r2SCAN+rVV10 run on SiC2N4 in Pn-3m, #224, (111) plane strained biaxially by +1.2% finished: onset energy of strong light absorption (abs. coeff. 10/μm) = 4.902 eV, reflectivity at 589 nm = 6.739 %, real part of the complex refractive index at 589 nm = 1.701, optical extinction coefficient at a wavelength of 589 nm = 0.000, real part of the complex refractive index at 193 nm = 1.703, optical extinction coefficient at a wavelength of 193 nm = 1.245
DFT-PBEsol run on Nb2CoIrSi2 in P-4m2, #115 finished: cell volume per atom = 15.8 A^3/atom
DFT (r2SCAN) run on Ru3Co2Al5 in R-3m, at 12 GPa finished: reflectivity at 589 nm = 39.39 %, real part of the complex refractive index at 589 nm = 2.784, optical extinction coefficient at a wavelength of 589 nm = 2.013, real part of the complex refractive index at 193 nm = 2.447, optical extinction coefficient at a wavelength of 193 nm = 1.295
LAK run on YbFeIn5 in P4/mmm, #123 (remark: not the ground state) finished: cell volume per atom = 24.9 A^3/atom
optB88-vdW run on Zr2TiSn2Se10 in P3m1, #156 finished: computed minimum direct band gap = 0.319 eV
DFT (r2SCAN) run on La2Bi in I4/mmm, #139, at the lattice parameters of La2Sb finished: computed bandgap = 0.00 eV
PET-OMAD-S+D3(BJ) (machine-learned potential) run on C7H5Bi in Pc (remark: without LO-TO splitting) finished: highest optical phonon frequency at Γ = 3299 cm⁻¹
DFT-PBEsol run on TiAu6Sn in C2/m, #12, (001) plane strained biaxially by +2.25% finished: average DOS within approximately ±0.2 eV of the Fermi level = 0.522 states/eV per atom, total energy per atom referenced to zero strain = 6.572 meV atom⁻¹, direction-averaged in-plane stress σ_ip (positive for tension) = 2.599 GPa
PET-OMat-S (machine-learned potential) run on Sn3SeTe2 in P-3m1, P3m1 order with 17% unlike pairs finished: energy relative to the P-3m1 ordering with 33% unlike pairs = 0.708 meV atom⁻¹
DFT-PBEsol run on Mg2AgH5 in Cmcm finished: computed bandgap = 0.43 eV
PET-OMat-S (machine-learned potential) run on W6AgSe8 in R-3 finished: cell volume per atom = 21.1 A^3/atom
hybrid DFT (HSE06) run on V2Nb2CN in P3m1, #156 finished: average DOS within approximately ±0.2 eV of the Fermi level = 0.345 states/eV per atom
HSE06+D3(BJ) run on Zr2I5F in Amm2, #38 finished: computed minimum direct band gap = 0.967 eV
r2SCAN+D3(BJ) run on C10H4N4S4 in P21/c, at 4 GPa finished: cell volume per atom = 10.9 A^3/atom [lab value: C10H4N4S4 (P21/c) at ambient pressure: volume 13.06 Å³/atom (291 K, diffraction)]
HSE12s run on Rh4CoSi2 in R-3m, spins parallel finished: maximum site-projected spin moment = 2.432 μ_B
DFT-PBEsol run on CoPtCu5 in Cm, #8, (001) plane strained biaxially by +2% finished: net magnetization = 0.25 μ_B/atom
BEEF-vdW run on Ba4CuAuSb2 in P4/mmm, #123 finished: harmonic mean of the directional hole effective masses = 0.185 m_0
r2SCANh run on Sc6UO12 in R-3, #148 finished: computed bandgap = 3.32 eV
r2SCAN+D3(BJ) run on silicon monophosphide (SiP) in R3m, #160 finished: cell volume per atom = 20.3 A^3/atom [lab value: SiP (Cmc21): volume 20.64 Å³/atom (293 K, diffraction)]
WC run on MgAgAs-type ScAuSn (remark: doubtful: the gap is so narrow that the bands may be crossed or inverted) finished: computed bandgap = 0.07 eV
OFR2 run on NiSc in Pm-3m, #221 finished: cell volume per atom = 15.4 A^3/atom [lab value: volume 15.94 Å³/atom (diffraction)]
HSE06+D3 run on alpha-carbon monoxide in P2_13, #198, under uniaxial strain of -3.6% in the [001] direction (remark: doubtful: the cells may differ in a second way, such as a distortion that only some of them made, so their differences needn't come from the stated change) finished: computed minimum direct band gap = 7.945 eV
MS1 run on HfZr2NbS8 in C222, #21 finished: average DOS within approximately ±0.4 eV of the Fermi level = 0.467 states/eV per atom
SevenNet-0 (machine-learned potential) run on WSn3S5Se3 in Cm, #8 finished: E_form = -0.42 eV per atom
PET-OMAD-S (machine-learned potential) run on Ga2AsBi in I-42d, #122 finished: elastic constant C44 = 36.36 GPa, Voigt-Reuss-Hill Poisson ratio ν_VRH = 0.268, isotropic aggregate V_P = 3.612 km/s, isotropic aggregate V_S = 2.033 km/s, elastic Debye temperature θ_D = 225.1 K
optB86b-vdW run on PbMgS2 in P3m1, #156 finished: harmonic mean of the directional hole effective masses = 0.654 m_0
MACE-MPA-0 (machine-learned potential) run on Ni3RhPt2 in P3m1, #156 finished: min. optical phonon freq. at Γ (imag. as negative) = 30.76 cm⁻¹
PBEsol+DMFT run on Ba2NiCuAs2 in P-6m2 finished: maximum long-time d-shell magnetic moment in the paramagnetic phase = 0.214 μ_B, highest instantaneous on-site magnetic moment of the d electrons = 0.960 μ_B, quasiparticle mass renormalization = 1.469
r2SCAN-L run on Hf2TaVSi4 in Pmm2, #25 finished: average DOS within approximately ±0.2 eV of the Fermi level = 0.507 states/eV per atom
MACE-MPA-0 (machine-learned potential) run on TbInS2 in R-3m, #166 finished: bulk modulus B = 35 GPa
DFT (LDA) run on Os3Ge in P6_3/mmc, #194 finished: average DOS within approximately ±0.2 eV of the Fermi level = 1.072 states/eV per atom
hybrid DFT (HSE06) run on MoNi3 in P6_3/mmc, #194 finished: cell volume per atom = 11.5 A^3/atom [lab value: MoNi3 (Pmmn): volume 11.90 Å³/atom (diffraction)]